First-principles data

r2SCAN run on LiSc₂NbC₂ (lithium scandium niobium carbide) [P6₃/mmc] finished: average volume per atom = 16.3 Å3/atom
r2SCAN run on Ti₃O₄ (titanium oxide) [Fd3̄m] finished: average volume per atom = 11.0 Å3/atom
r2SCAN run on ScBeB (scandium beryllium boride) [P6₃/mmc] finished: average volume per atom = 11.6 Å3/atom
r2SCAN run on Hg₃S₂Cl₂ [C2/m] finished: average volume per atom = 27.3 Å3/atom; vs expt.: Hg3S2Cl2 (I213): volume 25.60 Å³/atom (diffraction)
r2SCAN+rVV10 run on Ra₂SrTe₆ (radium strontium telluride) [I422] finished: average volume per atom = 39.1 Å3/atom
r2SCAN+rVV10 run on Ba₃AlSb₃ (barium aluminum antimonide) [Cmce] finished: average volume per atom = 38.5 Å3/atom
r2SCANh run on HfNH [F4̄3m] finished: average volume per atom = 10.1 Å3/atom
r2SCAN run on Pa₃Ni₂S₂ (protactinium nickel sulfide) [R3̄m] finished: average volume per atom = 19.5 Å3/atom
r2SCAN run on SrNiPt2Si2 [Cmmm] finished: average volume per atom = 16.4 Å3/atom
r2SCAN+D4 run on Bi₂Ge₂AsTe₅ [R3̄m] finished: average volume per atom = 29.8 Å3/atom
r2SCAN run on Zr-Ag compound Zr₄Ag₃ [I4/mmm] finished: average volume per atom = 20.6 Å3/atom
r2SCAN+U run on PdVF₆ (palladium vanadium fluoride) [P1̄] finished: average volume per atom = 12.9 Å3/atom